Computed values

* Cr3Mn4C3 (space group P63mc), no spin: DFT (PBE) V/N 9.1 Å³/atom
* V2H (space group P3221): r2SCAN meta-GGA V/N 9.7 Å³/atom
* Ag2F6Li3 (space group No. 1): r2SCAN meta-GGA V/N 12.2 Å³/atom
* FTl (space group No. 176): r2SCAN+rVV10 V/N 23.5 Å³/atom [measured: FTl (Pma2): volume = 20.52 Å³/atom (diffraction)]
* orthorhombic AgInSe2: r2SCAN+rVV10 V/N 27.6 Å³/atom [measured: AgInSe2 (I-42d): volume = 27.27 Å³/atom (diffraction)]
* S8Si3Sn (space group No. 81): r2SCAN meta-GGA V/N 23.9 Å³/atom
* Ba2InSe5Y (space group No. 36): r2SCAN+rVV10 V/N 29.7 Å³/atom [measured: volume = 29.37 Å³/atom (153 K, diffraction)]
* CEuNb2Si2 (space group No. 123): r2SCAN meta-GGA V/N 17.5 Å³/atom
* CoCrCsF6 (space group No. 74): r2SCAN+U V/N 15.5 Å³/atom
* FeMgO6Y2 (space group No. 14): DFT (PBE) V/N 11.0 Å³/atom
* Nd2Au2Bi (space group P4/mbm): DFT (PBE) V/N 26.8 Å³/atom
* TiCl2F (space group P42/mmc): HSE06+D3 V/N 20.0 Å³/atom